- demicheleite-(Br) (BiSBr): SCAN volume 28.3 Å³/atom; vs observed: volume 26.00 Å³/atom (diffraction)
- Na2Ta4O11 (R-3c), on the r2SCAN structure: PBE0 calculated band gap 5.81 eV; vs observed: band gap 4.3 eV (powder)
- PbVO2(SeO3)F (Pbca): HSE06+D3 lattice constant a 8.059 Å, lattice constant b 12.917 Å, lattice constant c 9.779 Å; vs observed: a = 8.147, b = 13.026, c = 9.812 Å (293 K, diffraction, on the paper's own axes)
- AgTaO3 (R3c): r²SCAN+D3 calculated band gap 2.29 eV
- KH3Se2O6 (Pbcn): PBE0 volume 14.3 Å³/atom
- RbCu2VS4 (Ama2), based on the r2SCAN crystal structure: DD-r²SCANH with spin-orbit coupling calculated band gap 2.55 eV; vs observed: band gap 1.45 eV (optical measurement)
- Ca(OH)2 (P-3m1): HSE06 calculated band gap 5.88 eV
- Cs3As (P63cm): PBE+D3 formation energy -0.30 eV/atom
- ErAu (Pm-3m): optB86b-vdW formation energy -0.92 eV/atom
- Ni3B (Pnma): r²SCANh formation energy -0.20 eV/atom; vs observed: formation enthalpy -88.9 kJ/mol, or -0.23 eV/atom (orthorhombic, 298 K)
- CaWO4 (I41/a): HSE06 lattice constant a 5.261 Å, lattice constant c 11.410 Å; vs observed: a = 5.25, c = 11.4 Å (scheelite)
- NiO (Fm-3m): optB86b-vdW spin moment of Ni 1.32 μB; vs observed: ordered moment 1.81 μB (single crystal, for Ni, spin moment gS, neutron diffraction)
- orthorhombic GdFeO3: r²SCAN+D4, under hydrostatic pressure bulk modulus 193 GPa; vs observed: bulk modulus 182.9 GPa (orthorhombic perovskite, single crystal, high-pressure single-crystal X-ray diffraction)
- Nd10OSe14 (I41/acd): PBE (remark: 4f levels left out) calculated least direct gap 1.45 eV
- scheelite-type BaWO4 (I41/a): HSE06 calculated band gap 6.41 eV
- zincblende CuI, geometry optimized at the r²SCAN+rVV10 level: HSE06 calculated least direct gap 2.72 eV; vs observed: band gap 3.1 eV (zincblende)